{"compound": "YVGe(100) surface", "space_group": "P4/nmm", "system": "5.8 Å thick", "method": "r²SCAN", "remark": "doubtful", "magnetic moment [μB/atom]": 0.19}
{"compound": "MnCo3(100) surface", "space_group": "I4/mmm", "system": "3.5 Å thick", "method": "r²SCAN", "magnetic moment [μB/atom]": 2.40}
{"compound": "CoNi", "space_group": "R-3m", "method": "N12", "magnetic moment [μB/atom]": 1.06, "measured": "CoNi (alloy, Fm-3m): saturation moment per atom = 1.235 μB (magnetic induction)"}
{"compound": "ScMnRuSi2", "space_group": "I-4m2", "method": "optB88-vdW", "magnetic moment [μB/atom]": 0.54}
{"compound": "Ni5Cu", "space_group": "P-6m2", "system": "(11-20) surface, 4.9 Å film", "method": "r²SCAN", "magnetic moment [μB/atom]": 0.66}
{"compound": "Fe10CoPd", "space_group": "C2/m", "method": "r²SCAN", "magnetic moment [μB/atom]": 2.49}
{"compound": "LaIrCoO6", "space_group": "P312", "method": "HSE06", "magnetic moment [μB/atom]": 0.33}
{"compound": "Ti2GaN", "system": "(11-20) slab, thickness: approx. 9 Å, indexing: ordered cell, substitution: Hf for outermost Ti", "method": "LDA", "magnetic moment [μB/atom]": 0.00}
{"compound": "NbNiSi2", "space_group": "P4/nmm", "method": "WC", "magnetic moment [μB/atom]": 0.01}
{"compound": "Sr2IrO3", "system": "(100) slab, thickness: approx. 7 Å, indexing: ordered cell, substitution: Co for outermost Ir", "method": "optB88-vdW", "magnetic moment [μB/atom]": 0.18}
{"compound": "Ni8Sb", "space_group": "I4/mmm", "method": "vdW-DF-C09", "magnetic moment [μB/atom]": 0.19}
{"compound": "Co2AlSi", "system": "(110) film, about 8 Å thick (on the ordered crystal's own axes), with Ga for the outermost Al", "method": "HISS", "magnetic moment [μB/atom]": 0.44}
{"compound": "CsCaMnCl6", "space_group": "C2", "system": "(100) surface, 3.5 Å film", "method": "r²SCAN", "magnetic moment [μB/atom]": 0.44}
{"compound": "CoAg", "space_group": "P-3m1", "system": "(10-10) surface, 4.7 Å film", "method": "HSE06", "magnetic moment [μB/atom]": 0.99}
{"compound": "PdNi4Cu4(001) surface", "space_group": "I4/mmm", "system": "3.5 Å thick", "method": "GGA-PBEsol", "magnetic moment [μB/atom]": 0.30}
{"compound": "B19 TiAu(100) surface", "space_group": "Pmma", "system": "13.8 Å thick", "method": "HSE06", "magnetic moment [μB/atom]": 0.71}
{"compound": "Fe2GeO5(001) surface", "space_group": "Cmcm", "system": "14.2 Å thick", "method": "HSE12", "magnetic moment [μB/atom]": 1.08}
{"compound": "hexagonal perovskite RbCoCl3(11-20) surface", "system": "10.4 Å thick", "method": "HSE06", "magnetic moment [μB/atom]": 0.60}
{"compound": "MnFe5Co2", "space_group": "Cmm2", "method": "GGA-PBEsol", "magnetic moment [μB/atom]": 1.92}
{"compound": "MnPt4Ni4", "space_group": "I4/mmm", "method": "r²SCAN", "magnetic moment [μB/atom]": 0.87}
{"compound": "MnCoPtGa", "space_group": "F-43m", "system": "(110) surface, 4.2 Å film", "method": "GGA-PBEsol", "magnetic moment [μB/atom]": 1.25}
{"compound": "CaIrO3(110) surface", "space_group": "Cmcm", "system": "6.0 Å thick", "method": "GAM", "remark": "doubtful", "magnetic moment [μB/atom]": 0.07}
{"compound": "Rh5Ni4(101) surface", "space_group": "I4/mmm", "system": "13.2 Å thick", "method": "HISS", "magnetic moment [μB/atom]": 1.13}
{"compound": "PrCd2", "system": "(10-10) slab, ~9 Å thick", "method": "MGGAC", "magnetic moment [μB/atom]": 1.01}